First-principles data

Calculations on Cr3Si-type Nb3Sb with DFT-PBEsol yield an isotropic shear modulus μ (Hill approximation) of 90.51 GPa, an aggregate Young's modulus Y (VRH) of 234.1 GPa, an elastic stiffness coefficient c11 of 339.8 GPa, an elastic stiffness coefficient c12 of 112.7 GPa, an elastic stiffness coefficient c44 of 77.72 GPa and a VRH Poisson's ratio of 0.293. Calculations on Sn2GeSi (space group P-4m2) (+3.6% biaxial strain in the (001) plane) with DFT-PBEsol yield an isotropic shear modulus μ (Hill approximation) of 33.08 GPa, an aggregate Young's modulus Y (VRH) of 80.38 GPa, an elastic stiffness coefficient c11 of 93.17 GPa, an elastic stiffness coefficient c12 of 14.59 GPa, an elastic stiffness coefficient c13 of 34.19 GPa and an elastic stiffness coefficient c33 of 70.95 GPa. With SevenNet-0 (machine-learned potential), we obtain for NiAs-type ScTe an isotropic shear modulus μ (Hill approximation) of 23.81 GPa, an aggregate Young's modulus Y (VRH) of 63.59 GPa, an elastic stiffness coefficient c11 of 77.74 GPa, an elastic stiffness coefficient c12 of 47.82 GPa, an elastic stiffness coefficient c13 of 58.99 GPa and an elastic stiffness coefficient c33 of 109.9 GPa. Calculations on YGaN2 (space group P3m1, no. 156) with SevenNet-l3i5 (machine-learned potential) yield an isotropic shear modulus μ (Hill approximation) of 31.41 GPa, an aggregate Young's modulus Y (VRH) of 86.92 GPa, an elastic stiffness coefficient c11 of 172.4 GPa, an elastic stiffness coefficient c12 of 85.68 GPa, an elastic stiffness coefficient c13 of 105.4 GPa and an elastic stiffness coefficient c33 of 186.8 GPa. In experiments on ZnO (P63mc), the Young's modulus is 123 GPa (298 K, isotropic average from single-crystal elastic constants) and the longitudinal speed of sound is 5.96 km/s (Voigt-Reuss-Hill average of measured elastic constants). In experiments on ZnO (wurtzite, P63mc), the Poisson's ratio is 0.356 (Voigt average from measured single-crystal stiffnesses). In experiments on ZnO (zincite, P63mc), the shear modulus is 44.2 GPa (polycrystal, 298 K, 99% dense, ultrasonic interferometry). Calculations on ZnO (space group F-43m, no. 216) with DFT-PBEsol yield an isotropic shear modulus μ (Hill approximation) of 39.56 GPa, an aggregate Young's modulus Y (VRH) of 108.8 GPa, a ΔE relative to the WZ phase of 6.82 meV per atom, a VRH Poisson's ratio of 0.375 and an isotropic aggregate VP of 5.889 km s⁻¹. With PET-MAD-S 1.6 (machine-learned potential), we obtain for Zr2TiN (space group P63/mmc) an isotropic shear modulus μ (Hill approximation) of 70.16 GPa, an aggregate Young's modulus Y (VRH) of 176.2 GPa, an elastic stiffness coefficient c11 of 241.8 GPa, an elastic stiffness coefficient c12 of 75.31 GPa, an elastic stiffness coefficient c13 of 58.12 GPa and an elastic stiffness coefficient c33 of 217.0 GPa. With DFT-PBEsol, we obtain for LiScS2 (space group R-3m, no. 166) (+2.25% [1-100] uniaxial strain) an isotropic shear modulus μ (Hill approximation) of 38.64 GPa, an aggregate Young's modulus Y (VRH) of 94.42 GPa, an E_strained − E_unstrained of 3.246 meV per atom, a uniaxial stress σ (positive in tension) of 2.722 GPa and a VRH Poisson's ratio of 0.222. Calculations on InAlO3 (space group R3m, no. 160) with MACE-MPA-0 (machine-learned potential) yield an isotropic shear modulus μ (Hill approximation) of 83.66 GPa, an aggregate Young's modulus Y (VRH) of 217.1 GPa, an elastic stiffness coefficient c11 of 273.9 GPa, an elastic stiffness coefficient c12 of 142.8 GPa, an elastic stiffness coefficient c13 of 116.7 GPa and an elastic stiffness coefficient c33 of 305.5 GPa. As measured, GaP (F-43m) has a shear modulus of 56.5 GPa, a Young's modulus of 142.9 GPa (zincblende, isotropic polycrystal average), a C11 of 141.2 GPa (single crystal, 300 K), a C12 of 62.53 GPa (single crystal, 300 K) and a C44 of 70.5 GPa (cubic, single crystal). Calculations on GaP with PET-OMAD-S (machine-learned potential) yield an isotropic shear modulus μ (Hill approximation) of 44.90 GPa, an aggregate Young's modulus Y (VRH) of 113.1 GPa, an elastic stiffness coefficient c11 of 118.8 GPa, an elastic stiffness coefficient c12 of 58.07 GPa, an elastic stiffness coefficient c44 of 58.40 GPa and a maximum zone-centre phonon frequency ω_max of the modelled cell of 355.4 1/cm. Calculations on MgTe (space group F-43m) with PET-OMAD-S (machine-learned potential) yield an isotropic shear modulus μ (Hill approximation) of 9.02 GPa, an aggregate Young's modulus Y (VRH) of 25.18 GPa, an elastic stiffness coefficient c11 of 46.77 GPa, an elastic stiffness coefficient c12 of 37.42 GPa, an elastic stiffness coefficient c44 of 13.97 GPa and a maximum zone-centre phonon frequency ω_max of the modelled cell of 273.3 1/cm. Calculations on TiNbC (space group R3m) with PET-MAD-S 1.6 (machine-learned potential) yield an isotropic shear modulus μ (Hill approximation) of 33.23 GPa, an aggregate Young's modulus Y (VRH) of 93.36 GPa, an elastic stiffness coefficient c11 of 299.7 GPa, an elastic stiffness coefficient c12 of 93.94 GPa, an elastic stiffness coefficient c13 of 100.9 GPa and an elastic stiffness coefficient c33 of 279.7 GPa. Calculations on ordered Ga0.5Al0.5P (space group P3m1, no. 156) (+2% [0001] uniaxial strain) with DFT-PBEsol yield an isotropic shear modulus μ (Hill approximation) of 47.94 GPa, an aggregate Young's modulus Y (VRH) of 120.0 GPa, an elastic stiffness coefficient c11 of 153.4 GPa, an elastic stiffness coefficient c12 of 53.12 GPa and an elastic stiffness coefficient c13 of 34.89 GPa. Calculations on TaTiCo6 (space group P-6m2) with PET-OMat-S (machine-learned potential) yield an isotropic shear modulus μ (Hill approximation) of 89.71 GPa, an aggregate Young's modulus Y (VRH) of 235.2 GPa, an elastic stiffness coefficient c11 of 342.0 GPa, an elastic stiffness coefficient c12 of 164.6 GPa, an elastic stiffness coefficient c13 of 124.1 GPa and an elastic stiffness coefficient c33 of 356.4 GPa. In experiments on TiCoSb (F-43m), the Young's modulus is 196 GPa (half-Heusler, polycrystal, PEM). With DFT-PBEsol, we obtain for half-Heusler TiCoSb an isotropic shear modulus μ (Hill approximation) of 81.80 GPa, an aggregate Young's modulus Y (VRH) of 209.0 GPa, an elastic stiffness coefficient c11 of 286.1 GPa, an elastic stiffness coefficient c12 of 92.05 GPa and an elastic stiffness coefficient c44 of 72.97 GPa. Measurements on InSb (F-43m) find a shear modulus of 22.1 GPa (isotropic average of measured elastic constants), a Young's modulus of 61.9 GPa (zincblende, isotropic polycrystal average), a C11 of 66.99 GPa (zincblende, single crystal, 300 K), a C12 of 36.7 GPa (ZnS type, single crystal, adiabatic) and a C44 of 30.2 GPa (cubic ZnS structure). With PET-OMAD-S (machine-learned potential), we obtain for zinc-blende InSb (space group F-43m) an isotropic shear modulus μ (Hill approximation) of 23.44 GPa, an aggregate Young's modulus Y (VRH) of 60.59 GPa, an elastic stiffness coefficient c11 of 69.50 GPa, an elastic stiffness coefficient c12 of 38.18 GPa, an elastic stiffness coefficient c44 of 30.72 GPa and a maximum zone-centre phonon frequency ω_max of the modelled cell of 175.3 1/cm. Experiment gives CdTe (F-43m) a shear modulus of 14.2 GPa and a Young's modulus of 36.5 GPa. Calculations on wurtzite CdTe with DFT (LDA) yield an isotropic shear modulus μ (Hill approximation) of 14.69 GPa, an aggregate Young's modulus Y (VRH) of 39.86 GPa, an elastic stiffness coefficient c11 of 67.01 GPa, an elastic stiffness coefficient c12 of 38.73 GPa and an elastic stiffness coefficient c13 of 31.96 GPa.